r²SCAN run on TiAg2F8 (P-3m1) finished: V/N = 13.9 Å³ per atom
SevenNet-l3i5 (machine-learned potential) run on PdCoGe (P4/nmm, #129) finished: V/N = 14.1 Å³ per atom
PET-OMat-S (machine-learned potential) run on CaYRh4Sn2 (P-6m2, #187) finished: V/N = 20.2 Å³ per atom
r²SCAN run on FePt5Zn4 (P4/mmm, #123) finished: V/N = 14.1 Å³ per atom
PET-MAD-S 1.6 (machine-learned potential) run on trigonal BaSi2 (P-3m1) finished: V/N = 25.4 Å³ per atom; vs experiment: volume = 25.20 Å³/atom (diffraction)
GGA-PBEsol run on TiPtSi2 (Pmn2_1, #31) finished: V/N = 14.2 Å³ per atom
SevenNet-l3i5 (machine-learned potential) run on Fe7Co (P-6m2) finished: V/N = 10.8 Å³ per atom
MACE-MPA-0 (machine-learned potential) run on Ca4MnHgO6 (C2/m) finished: V/N = 13.8 Å³ per atom
PET-OMAD-S (machine-learned potential) run on WO3 (Pm-3m, #221) finished: V/N = 13.8 Å³ per atom; vs experiment: WO3 (P21/c): volume = 13.24 Å³/atom (diffraction)
SevenNet-l3i5 (machine-learned potential) run on ScAg3AsPO8 (Cm, #8) finished: V/N = 13.7 Å³ per atom
r²SCAN run on HgIn4P4S (R3m, #160) finished: V/N = 25.8 Å³ per atom
MACE-MPA-0 (machine-learned potential) run on Pt2Ni8Ga (C2/m, #12) finished: V/N = 12.1 Å³ per atom